First-principles data

## rhombohedral HgCdS₂ (space group R3m), at 6 GPa
LDA results
remark: doubtful: the gap is so narrow that the bands may be crossed or inverted
theoretical energy band gap: 0.10 eV

## triclinic Sn₂LiBr₅ (space group P1̄), on the lattice of LiSn2Cl5
HSE06 results
theoretical energy band gap: 2.54 eV

## zinc-blende SiGe, +2.4% uniaxial strain along [001]
GFN1-xTB (tight binding) results
theoretical energy band gap: 0.27 eV
measured: Si0.5Ge0.5 (alloy, amorphous): optical gap = 1.43 eV (film, hydrogenated a-Si,Ge:H, about 50 at.% Ge, magnetron sputtered, Tauc plot)

## tetragonal ZnLiRbSe₂ (space group I4̄m2)
optB86b-vdW results
theoretical energy band gap: 1.86 eV

## trigonal PbMg₂S₃ (space group P3̄m1), +1% biaxial strain in the (0001) plane
HSE06 results
theoretical energy band gap: 1.93 eV

## Be2Sn2P3As (space group C2)
TASK results
theoretical energy band gap: 1.28 eV

## L21 InPd₂Sc
optB88-vdW results
theoretical energy band gap: 0.00 eV

## monoclinic H₂SO₄ (sulfuric acid) (space group C2/c), at 3 GPa
r2SCAN+rVV10 results
theoretical energy band gap: 7.22 eV

## CuAgSO4 (space group I-4)
revM06 results
theoretical energy band gap: 4.39 eV

## Ruddlesden-Popper Ba2ZrO4 (space group I4/mmm), +2% uniaxial strain along [100]
LMBJ results
theoretical energy band gap: 4.01 eV

## ThCr2Si2-type Ru₂BaAs₂
HISS results
theoretical energy band gap: 0.00 eV
measured: band gap = 0 eV (metallic, no gap)

## trigonal Sn₂Sc₆O (space group P3̄m1)
r2SCAN-L results
theoretical energy band gap: 0.00 eV

## rhombohedral BaClBr (space group R3̄m)
DD-RSH-CAM results
theoretical energy band gap: 7.84 eV

## CdIn2SiN4 (space group I-42m)
HSEsol results
theoretical energy band gap: 1.62 eV

## CdSn2Se2Te (space group P3m1), +3% biaxial strain in the (0001) plane, other dimensions held
HSE06 results
theoretical energy band gap: 0.48 eV

## delafossite AgAlO2 (space group R-3m), +1.6% biaxial strain in the (0001) plane
HSE06 results
theoretical energy band gap: 2.85 eV
measured: unstrained AgAlO2 (3-layer polytype, R-3m): band gap = 3.2 eV (powder, diffuse reflectance)